{"compound": "Ca2Pd2Zn", "space_group": "Immm", "system": "sheared by +1.8% between the [010] and [100] axes", "method": "MACE-MPA-0 (machine-learned potential)", "energy relative to the unstrained cell [meV/atom]": 0.746, "shear stress [GPa]": 0.609}
{"compound": "ZrSeS", "space_group": "P-4m2", "system": "on the lattice of TiSeS", "method": "r²SCAN", "calculated band gap [eV]": 0.0, "experimental value": "unstrained ZrSeS (alloy, P-3m1): band gap = 1.32 eV (optical absorption)"}
{"compound": "SrPb2Br6", "space_group": "R-3m", "method": "HSE", "calculated smallest direct gap [eV]": 3.535, "hole mass (harmonic mean over directions) [m_e]": 1.730}
{"compound": "RbScTe2", "space_group": "P63/mmc", "method": "r²SCAN", "volume [Å³/atom]": 34}
{"compound": "CaLaGdCu6", "space_group": "P-6m2", "method": "HSE", "net magnetic moment [μB/atom]": 0.9}
{"compound": "SrAuO2", "space_group": "R-3m", "method": "GGA-PBEsol", "lowest optical phonon at the zone centre (negative if imaginary) [cm⁻¹]": 107.0}
{"compound": "Y3TaSe7", "space_group": "Cmcm", "method": "LDA", "remark": "doubtful: it includes the strain energy of another functional's geometry", "formation energy [eV/atom]": -1.4}
{"compound": "RbPuCO5", "space_group": "P63/mmc", "method": "mBEEF", "remark": "doubtful: it includes the strain energy of another functional's geometry", "formation energy [eV/atom]": -2.5}
{"compound": "La2AsBi", "space_group": "P4/mmm", "method": "r²SCAN", "volume [Å³/atom]": 33}
{"compound": "Ba3In2O6", "space_group": "I4/mmm", "method": "r2SCANh", "reflectance at 589 nm [%]": 12.32, "refractive index at 589 nm": 2.082, "extinction coefficient at 589 nm": 0.000, "refractive index at 193 nm": 2.362, "extinction coefficient at 193 nm": 0.441}
{"compound": "Co4PdNi", "space_group": "Cm", "method": "MACE-MPA-0 (machine-learned potential)", "lowest optical phonon at the zone centre (negative if imaginary) [cm⁻¹]": 117.9}
{"compound": "BaHSeI", "space_group": "P63mc", "system": "on the lattice of BaHSI", "method": "r²SCAN", "bulk modulus [GPa]": 21}
{"compound": "O1-NiO2", "space_group": "P-3m1", "method": "LAK", "remark": "doubtful", "hole mass (harmonic mean over directions) [m_e]": 3.720}
{"compound": "V3NbFe2", "space_group": "P4/mmm", "method": "r²SCAN", "remark": "doubtful", "net magnetic moment [μB/atom]": 0.1}
{"compound": "MoO3", "space_group": "Cmcm", "system": "[100] axis strained uniaxially by -1%", "method": "r2SCAN+rVV10", "longest distance from O to its first shell of neighbours [Å]": 1.937, "mean transverse strain [%]": 0.204}
{"compound": "CaLi4As2", "space_group": "R-3m", "method": "GGA-PBEsol", "calculated smallest direct gap [eV]": 1.739}